Calculated properties

Task: estimate the HSE06 hybrid DFT result for the (01-18) face of CuPt-ordered In0.5Ga0.5P (InGaP-terminated, with P beneath, from the bulk band edges).
Answer: electron affinity 3.91 eV

Q: What does r2SCAN+rVV10 give for the (110) face of zinc-blende cadmium telluride [F-43m] (CdTe-terminated, with CdTe beneath, from the bulk band edges)?
A: The electron affinity is 4.32 eV.
In experiments on CdTe (F-43m), the electron affinity is 4.28 eV.

Task: estimate the HSE06 hybrid DFT result for the (001) face of ordered Cd0.5Zn0.5Se [P-4m2] (terminated by half a layer of Cd, with Se beneath, from the bulk band edges).
Answer: electron affinity 3.90 eV

Q: What does HSE06 hybrid DFT give for the (11-1) face of AuAsO4 [C2/c] (terminated by O (out of AsO2), with AsO (out of AsO2) and O beneath, from the bulk band edges)?
A: The electron affinity is 5.21 eV.

Q: What does HSE06 hybrid DFT give for the (100) face of titanium oxysulfate (TiO(SO4)) [Pnma] (O-terminated, with S beneath, from the bulk band edges)?
A: The electron affinity is 6.04 eV.

Q: What does HSE06 hybrid DFT give for the (100) face of mullite-type Bi2Al4O9 (Bi-terminated, with AlO2 beneath, from the bulk band edges)?
A: The electron affinity is 1.52 eV.

Task: estimate the r2SCAN meta-GGA result for the (103) face of Sr2Cu2ZnO2S2 [I4/mmm] (ZnO-terminated, with Sr beneath, from the bulk band edges).
Answer: electron affinity 2.38 eV

Task: estimate the HSE06 hybrid DFT result for the (110) face of CuCo4GaS8 [F-43m] (terminated by half a layer of S, with 2 Co beneath, from the bulk band edges).
Answer: electron affinity 4.48 eV

Q: What does r2SCAN meta-GGA give for the (010) surface of VS [Cmcm] (ending in S over 2 V, from the bulk band edges)?
A: The electron affinity is 3.92 eV.

Task: estimate the r2SCAN+rVV10 result for the (001) face of BaIn2Se4 [Fddd] (terminated by half a layer of Ba, with Se beneath, from the bulk band edges).
Answer: electron affinity 2.26 eV

Task: estimate the r2SCAN meta-GGA result for the (10-1) face of Sr2BiV3O11 [P-1] (O-terminated, with O, O, SrO, SrVO, BiVO2 and V beneath, from the bulk band edges).
Answer: electron affinity 3.90 eV

Q: What does r2SCAN meta-GGA give for the (110) surface of Cd2ZnO3 [Imm2] (ending in half a plane of Cd over O, from the bulk band edges)?
A: The electron affinity is 5.01 eV.

Task: estimate the HSE06 hybrid DFT result for the (011) face of YAgZrS4 [Imma] (terminated by half a layer of Y, with Ag beneath, from the bulk band edges).
Answer: electron affinity 3.12 eV

Task: estimate the r2SCAN+U result for the (100) face of Mg3Fe2O7 [Cmc2_1] (O-terminated, with Fe, O and Mg beneath, from the bulk band edges).
Answer: electron affinity 6.15 eV

Q: What does HSE06 hybrid DFT give for the (010) surface of Rb3NpO4(OH)2·H2O [P21/c] (ending in OH over RbH, from the bulk band edges)?
A: The electron affinity is 2.39 eV.

Task: estimate the HSE06 hybrid DFT result for the (110) face of Cu2ZnSiTeSe3 [Cm] (terminated by half a layer of Zn, with Te beneath, from the bulk band edges).
Answer: electron affinity 3.54 eV

Q: What does HSE06 hybrid DFT give for the (001) face of Sr3CuRhO6 [C2/c] (O-terminated, with SrCu beneath, from the bulk band edges)?
A: The electron affinity is 3.07 eV.

Task: estimate the r2SCAN+rVV10 result for the (110) face of CdGa2SnAs4 [I-42m] (terminated by half a layer of Ga2As2, with CdSnAs2 beneath, from the bulk band edges).
Answer: electron affinity 4.28 eV

Q: What does r2SCAN meta-GGA give for the (11-20) face of γ-manganese(II) sulfide (MnS-terminated, with MnS beneath, from the bulk band edges)?
A: The electron affinity is 3.64 eV.

Q: What does HSE06 hybrid DFT give for the (01-1) surface of PdAuF5 [P-1] (ending in F over F and PdAuF, from the bulk band edges)?
A: The electron affinity is 6.36 eV.

Task: estimate the HSE06 hybrid DFT result for the (101) face of CaCu2O4 [I4_1/a] (terminated by half a layer of Cu, with Ca beneath, from the bulk band edges).
Answer: electron affinity 3.88 eV

Q: What does HSE06 hybrid DFT give for the (011) face of Ba2SiTe2Se2 [P2_1/m] (BaTe-terminated, with Se beneath, from the bulk band edges)?
A: The electron affinity is 2.42 eV.

Task: estimate the HSE06 hybrid DFT result for the (100) surface of RuIn3 [P42/mnm] (ending in RuIn2 over RuIn2, from the bulk band edges).
Answer: electron affinity 3.71 eV

Task: estimate the r2SCAN+U result for the (10-10) face of BiCoSeO6 [P-31c] (terminated by Co (out of CoSe), with half a layer of O, half a layer of O, Se (out of CoSe) and Bi2O4 beneath, from the bulk band edges).
Answer: electron affinity 4.46 eV